{"formula": "PbCuAsS3", "sg": "Pmn21", "observed": "volume = 22.49 Å³/atom (diffraction)", "xc": "r2SCAN", "volume [Å3/atom]": 23.2}
{"formula": "tarapacaite (K2CrO4)", "observed": "volume = 16.84 Å³/atom (diffraction)", "xc": "PBEsol", "volume [Å3/atom]": 16.5}
{"formula": "NaCaB5O6(OH)6·5H2O", "sg": "P-1", "xc": "r2SCAN", "elastic stiffness coefficient c33 [GPa]": 66.5, "elastic stiffness coefficient c44 [GPa]": 18.2, "elastic stiffness coefficient c66 [GPa]": 13.1}
{"formula": "2H-MoSe2", "case": "on the r2SCAN+rVV10 structure", "observed": "smallest direct gap = 1.47 eV (single crystal, optical absorption)", "xc": "PBE0", "calculated smallest valence-to-conduction band separation at the same k-point [eV]": 2.45}